Calculated properties

| Crystal | Space group | System | Method | Average volume per atom [Å3/atom] | measured |
|---|---|---|---|---|---|
| VNbO4 | I-4m2, No. 119 | non-spin-polarized | MS2 | 11.0 | - |
| GaAlAsSb | R3m | +1% uniaxial strain along [0001] | PET-OMAD-S (machine-learned potential) | 25.8 | - |
| Li2IBr | P4/mmm | - | LAK | 25.0 | - |
| PtCu2 | P-3m1, No. 164 | +1% (0001) biaxial strain | EAM (force field) | 12.6 | - |
| Ta (tantalum) | Im-3m, No. 229 | - | PBE | 18.2 | volume = 18.06 Å³/atom (diffraction) |
| CaCO3 (calcium carbonate) | Pnma, No. 62 | - | PBEsol | 12.3 | volume = 11.35 Å³/atom (diffraction) |
| Pb2SnZrO6 | P4/mmm, No. 123 | pressure: 9 GPa | PBEsol | 13.2 | - |
| Ti2NbVN4 | Pmmm, No. 47 | -2% (001) biaxial strain | GFN1-xTB (tight binding) | 8.1 | - |